{"compound": "ilmenite-type magnesium metagermanate", "expt.": "MgGeO3 (Pbca): optical gap 5.68 eV (polycrystal, 295 K, diffuse reflectance)", "method": "r²SCAN", "calculated minimum direct band gap [eV]": 5.00}
{"compound": "ordered MgCd0.5Zn3.5TeO8", "space_group": "C222_1, No. 20", "method": "HSE06", "calculated minimum direct band gap [eV]": 2.92, "calculated band gap including spin-orbit coupling [eV]": 2.92, "volumetric mass density [g cm⁻³]": 5.84, "energy relative to competing phases [meV per atom]": 38}
{"compound": "ThB4O8", "space_group": "Pnma, No. 62", "method": "HSE06", "calculated minimum direct band gap [eV]": 6.89, "volumetric mass density [g cm⁻³]": 5.64, "energy relative to competing phases [meV per atom]": -6}
{"compound": "CuBe2AlSe4", "space_group": "I-4", "method": "HSE06", "calculated minimum direct band gap [eV]": 3.02, "volumetric mass density [g cm⁻³]": 4.57, "energy relative to competing phases [meV per atom]": 20}
{"compound": "TiSi6(BH4)4F24", "space_group": "C2, No. 5", "method": "HSE06", "calculated minimum direct band gap [eV]": 4.95}
{"compound": "Ca2Y2HfCO2N2", "space_group": "R3m, No. 160", "method": "r²SCAN", "calculated minimum direct band gap [eV]": 0.62, "calculated band gap including spin-orbit coupling [eV]": 0.06}
{"compound": "AgMgInTe3", "space_group": "C222_1, No. 20", "method": "HSE06", "calculated minimum direct band gap [eV]": 1.64, "calculated band gap including spin-orbit coupling [eV]": 1.38}
{"compound": "Nb2SeS5", "space_group": "P-1", "method": "HSE06", "calculated minimum direct band gap [eV]": 1.37, "calculated band gap including spin-orbit coupling [eV]": 1.07}
{"compound": "SnHPO3", "space_group": "C2/m", "method": "HSE06", "calculated minimum direct band gap [eV]": 4.50, "calculated band gap including spin-orbit coupling [eV]": 4.30}
{"compound": "KGdSiO4", "space_group": "Pnma, No. 62", "method": "HSE06", "calculated minimum direct band gap [eV]": 5.73}
{"compound": "MgCdBe2S4", "space_group": "I-4", "method": "HSE06", "calculated minimum direct band gap [eV]": 4.19}
{"compound": "SrTa2O6", "space_group": "Fm-3m", "expt.": "SrTa2O6 (orthorhombic, Pnma): band gap 4.4 eV", "method": "HSE06", "calculated minimum direct band gap [eV]": 3.77, "volumetric mass density [g cm⁻³]": 7.36, "energy relative to competing phases [meV per atom]": 40}
{"compound": "Ag2CdSnSe2S2", "space_group": "C2, No. 5", "method": "HSE06", "calculated minimum direct band gap [eV]": 1.02}
{"compound": "ordered KTa0.5Nb0.5Te2", "space_group": "P-6m2, No. 187", "method": "HSE06", "calculated minimum direct band gap [eV]": 0.91, "calculated band gap including spin-orbit coupling [eV]": 0.63}
{"compound": "ordered Cd0.5Zn0.5Se0.5S0.5", "space_group": "P3m1, No. 156", "expt.": "Cd0.5Zn0.5Se0.5S0.5 (wurtzite, P63mc): band gap 2.45 eV (film, 300 K, optical transmission), band gap 2.43 eV (film, 300 K, optical transmission)", "method": "HSE06", "calculated minimum direct band gap [eV]": 2.24, "calculated band gap including spin-orbit coupling [eV]": 2.14}
{"compound": "TlGd4Al3Ta2O16", "space_group": "Cc, No. 9", "method": "HSE06", "calculated minimum direct band gap [eV]": 4.37}
{"compound": "Y3Bi5O8I4Br4", "space_group": "Cmm2", "method": "HSE06", "calculated minimum direct band gap [eV]": 3.11}
{"compound": "Cd4(SH)S3Cl", "space_group": "P2_1/m, No. 11", "method": "HSE06", "calculated minimum direct band gap [eV]": 2.60, "calculated band gap including spin-orbit coupling [eV]": 2.59}
{"compound": "TmVO4", "space_group": "I41/amd", "expt.": "band gap 3.7 eV (optical measurement)", "method": "HSE06", "remark": "4f levels left out", "calculated minimum direct band gap [eV]": 4.47}
{"compound": "La2CoMnO6", "space_group": "P21/c", "method": "HSE06", "calculated minimum direct band gap [eV]": 3.30, "volumetric mass density [g cm⁻³]": 6.89, "energy relative to competing phases [meV per atom]": -32}
{"compound": "RbYMnTe3", "space_group": "Cmcm", "method": "HSE06", "calculated minimum direct band gap [eV]": 2.32}
{"compound": "parascandolaite (potassium magnesium fluoride)", "method": "HSE06", "calculated minimum direct band gap [eV]": 9.91}
{"compound": "Sr4BeSb2Te2", "space_group": "P4_2/mmc, No. 131", "method": "HSE06", "calculated minimum direct band gap [eV]": 1.09}
{"compound": "Li5GeS2", "space_group": "P-3m1, No. 164", "method": "HSE06", "calculated minimum direct band gap [eV]": 1.72, "calculated band gap including spin-orbit coupling [eV]": 1.39}